Simulation summary

| Crystal | Space group | Case | experiment | Method | Remark | Result |
|---|---|---|---|---|---|---|
| Hf4VCN4 | R3m | in the Hf4ZrCN4 lattice | - | PBE | - | electronic DOS in a window of about ±0.2 eV centered on the Fermi energy 0.485 states/eV per atom; spin polarisation near the Fermi level 19.26 %; largest local magnetic moment (spin contribution) 0.466 μ_B |
| Ti2TaW3 | P3m1 | -0.8% (0001) biaxial strain | - | TPSS | - | electronic DOS in a window of about ±0.2 eV centered on the Fermi energy 1.048 states/eV per atom |
| Fe2Co2BC | Pm | +3% uniaxial strain along [100], other dimensions held | - | PBEsol | - | electronic DOS in a window of about ±0.2 eV centered on the Fermi energy 0.885 states/eV per atom; spin polarisation near the Fermi level -55.00 %; largest local magnetic moment (spin contribution) 1.768 μ_B; σ (uniaxial, tension positive) 9.476 GPa |
| GdFe5 | P6/mmm | - | - | PBEsol | - | electronic DOS in a window of about ±0.2 eV centered on the Fermi energy 0.935 states/eV per atom; spin polarisation near the Fermi level 2.89 % |
| Ta3C2 | R3m | - | - | LDA | - | electronic DOS in a window of about ±0.2 eV centered on the Fermi energy 0.424 states/eV per atom |
| hcp zirconium | - | +1% uniaxial strain parallel to [0001] | - | PBEsol | - | electronic DOS in a window of about ±0.2 eV centered on the Fermi energy 1.053 states/eV per atom; ⟨v_F⟩ 2.857 10⁵ m/s; energy difference ΔE with respect to the unstrained lattice 0.975 meV/atom; σ (uniaxial, tension positive) 1.160 GPa |
| Ge2Sb2O5 | P-3m1 | - | - | LDA | - | electronic DOS in a window of about ±0.2 eV centered on the Fermi energy 0.099 states/eV per atom |
| Cu2SnGeO4 | Cm | - | - | LDA+U | - | electronic DOS in a window of about ±0.2 eV centered on the Fermi energy 0.309 states/eV per atom |
| Pd8PI | P-4 | - | - | PBE | - | electronic DOS in a window of about ±0.2 eV centered on the Fermi energy 0.474 states/eV per atom; Hill shear modulus 33.32 GPa; E_Hill 91.58 GPa; elastic stiffness c11 169.2 GPa; elastic stiffness c12 104.5 GPa; elastic stiffness c13 103.8 GPa |
| NbWS2Se2 | P3m1 | -1.6% biaxial strain in the (0001) plane | - | PBE+D3(BJ) | - | electronic DOS in a window of about ±0.2 eV centered on the Fermi energy 0.455 states/eV per atom; energy difference ΔE with respect to the unstrained lattice 7.862 meV/atom; mean biaxial stress (tension positive) -4.038 GPa |
| Ti2CoCu | P4/mmm | - | - | PBE | - | electronic DOS in a window of about ±0.2 eV centered on the Fermi energy 1.142 states/eV per atom; ⟨v_F⟩ 2.740 10⁵ m/s |
| Ni3Fe5 | Cmm2 | at a pressure of 12 GPa | - | LDA | - | electronic DOS in a window of about ±0.2 eV centered on the Fermi energy 1.245 states/eV per atom; spin polarisation near the Fermi level 5.57 %; largest local magnetic moment (spin contribution) 2.153 μ_B |
| LaMnZn2 | P4/mmm | -1% uniaxial strain parallel to [100] | - | PBEsol | - | electronic DOS in a window of about ±0.2 eV centered on the Fermi energy 0.774 states/eV per atom; spin polarisation near the Fermi level -9.72 %; largest local magnetic moment (spin contribution) 3.323 μ_B; energy difference ΔE with respect to the unstrained lattice 0.160 meV/atom; σ (uniaxial, tension positive) -0.289 GPa |
| Fe5Co4Ni | P4/mmm | - | - | PBEsol | doubtful | electronic DOS in a window of about ±0.2 eV centered on the Fermi energy 0.948 states/eV per atom; spin polarisation near the Fermi level -69.82 % |
| KScPb2O6 | Amm2 | - | - | r²SCAN+rVV10 | doubtful | electronic DOS in a window of about ±0.2 eV centered on the Fermi energy 0.037 states/eV per atom |
| CaMnBi2 | P4/nmm | - | ordered moment = 3.73 μB (for Mn, 10 K, neutron powder diffraction) | PBE | - | electronic DOS in a window of about ±0.2 eV centered on the Fermi energy 0.320 states/eV per atom; largest local magnetic moment (spin contribution) 3.695 μ_B |